We ran HSE06 hybrid DFT on lithium superoxide (space group Fm3̄m, cubic) and found that its volume is 7.8 Å^3/atom. Experimentally, it has a volume of 8.59 Å³/atom (diffraction).

When Mg₂Hg₃S₅ (space group I4̄m2, tetragonal) is calculated with PBEsol+D3(BJ) (remark: doubtful: it relaxed to a cell whose proportions differ from the given one's by over 8%), the volume is 23.2 Å^3/atom.